Crystal; Symmetry; System; Method; Average volume per atom [Å³ per atom]; experiment
tetragonal lanthanum dicarbide; I4/mmm, no. 139; external pressure of 4 GPa; PBEsol; 15.9; LaC2 (I4/mmm) at ambient pressure: volume 16.95 Å³/atom (diffraction)